Calculated properties

SnSSe (space group P3m1), +1.6% biaxial strain in the (0001) plane, other dimensions held | PBE+D3(BJ) | computed direct band gap 0.832 eV
hexagonal lanthanum sesquioxide, +1.5% biaxial strain in the (10-10) plane, other dimensions held | PBEsol | computed direct band gap 3.875 eV; vs observed: La2O3 (C-form, Ia-3): optical gap 5.6 eV (film, onset of strong absorption, UV absorption edge)
orthorhombic tridymite (silicon(IV) oxide) (space group C222<sub>1</sub>) | rSCAN | computed direct band gap 6.084 eV; vs observed: SiO2 (P42/mnm): optical gap 8.75 eV (single crystal, 290 K, optical absorption threshold)
PbHgSe2 (space group P-4m2) | PBE0 | computed direct band gap 1.980 eV
ordered In<sub>0.25</sub>Ga<sub>0.5</sub>Al<sub>0.25</sub>P (space group P-4m2) | GW (G0W0 from PBEsol) | computed direct band gap 1.961 eV
rubidium gold sulfide RbAu<sub>3</sub>S<sub>2</sub> (space group C2/m) | HSE06@PBE | computed direct band gap 2.284 eV
monoclinic copper germanium sulphide (space group Cc) | PBEsol | computed direct band gap 0.182 eV; vs observed: band gap 1.65 eV (powder, 295 K, quantum-efficiency edge)
ordered Ge<sub>0.25</sub>Si<sub>0.75</sub> (space group P2<sub>1</sub>/m) | PBEsol | computed direct band gap 0.207 eV
ordered In<sub>0.375</sub>Ga<sub>0.625</sub>N (space group P3m1) | HSE06 | computed direct band gap 1.269 eV
tin strontium hafnium oxide SnSrHf<sub>2</sub>O<sub>6</sub> (space group Amm2) | PBE0@PBE | computed direct band gap 5.265 eV
vacancy-ordered double perovskite K2PtBr6 (space group Fm-3m), +1.5% biaxial strain in the (001) plane | HSE06@PBE | computed direct band gap 1.849 eV
magnesium zinc oxide MgZn<sub>2</sub>O<sub>3</sub> (space group P3m1) | GW (G0W0 from PBEsol) | computed direct band gap 2.751 eV; vs observed: MgZn2O3 (alloy, P63mc): band gap 3.99 eV (film, optical transmission)